Calculated properties

| crystal | space group | method | result | experimental value |
|---|---|---|---|---|
| GaRuFeTi | I-4m2 | r²SCAN | avg. Bader vol. (Ti) 9.3 Å3; avg. Bader vol. (Fe) 13.1 Å3; avg. Bader vol. (Ru) 18.4 Å3; avg. Bader vol. (Ga) 12.7 Å3 | - |
| BiCr(PO4)2 | P-3m1 | r2SCAN+U | crystallographic density D<sub>x</sub> 5.07 g/cm^3 | - |
| Sc3Rh2PtGa3 | P-62m | r²SCAN | closest Pt–Ga contact distance 2.59 Å; closest Rh–Ga contact distance 2.62 Å; closest Sc–Rh contact distance 2.78 Å | - |
| La4Rh3Cu | Pmm2 | r²SCAN | Cu 3d electron count per atom (filled states) 9.7; band center ε_3d − E<sub>F</sub> of occupied Cu states -3.37 eV | - |
| SnMnCuTe<sub>3</sub> | P2<sub>1</sub>/m | HSE | theoretical bandgap energy 0.00 eV | - |
| GaY<sub>2</sub>Ge | Amm2 | r²SCAN | theoretical bandgap energy 0.00 eV | - |
| CsGeSb | P3m1 | r2SCAN+rVV10 | formation energy per atom -0.34 eV/atom | - |
| Al<sub>4</sub>Ga<sub>5</sub>Ag | C2/m | r²SCAN | K<sub>0</sub> 64 GPa | - |
| CuAu5Ga2 | Pbam | r²SCAN | unsigned quadrupole coupling constant (QCC) of Ga 36.0 MHz; highest-frequency Ga NQR line 18.3 MHz | - |
| Au<sub>6</sub>PtMn | C2/m | r²SCAN | electronic DOS at the Fermi energy 0.33 per eV per atom | - |
| C<sub>19</sub>H<sub>14</sub>N<sub>2</sub> | P-1 | r2SCAN+rVV10 | ∂E<sub>g</sub>/∂p -133 meV/GPa; theoretical change in band gap per unit volumetric strain 1.53 eV; theoretical volume deformation potential of the minimum direct band gap 1.57 eV; bulk modulus (K) 11.5 GPa | - |
| VI3 | C2/c | r2SCAN+U+rVV10 | magnetization M 0.00 Bohr magnetons per atom | VI3 (R-3): saturation moment per atom 0.3 μB (magnetization) |
| TiMn<sub>2</sub>LiO<sub>6</sub> | P1 | HSE | theoretical smallest direct gap 1.88 eV | - |
| Zn<sub>2</sub>YbLa | Fm-3m | r²SCAN | interband imaginary permittivity ε″ at 3 eV 6.5; interband imaginary permittivity ε″ at 5 eV 6.0 | - |
| Al<sub>8</sub>CuZr<sub>2</sub> | P4/mmm | r²SCAN | spectral reflectance R(λ) at 450 nm 53 %; spectral reflectance R(λ) at 550 nm 50 %; spectral reflectance R(λ) at 633 nm 55 %; spectral reflectance R(λ) at 650 nm 56 % | - |
| Ga<sub>6</sub>Y<sub>2</sub>Ba | P6/mmm | r²SCAN | interband imaginary permittivity ε″ at 3 eV 17; interband imaginary permittivity ε″ at 5 eV 8.2 | - |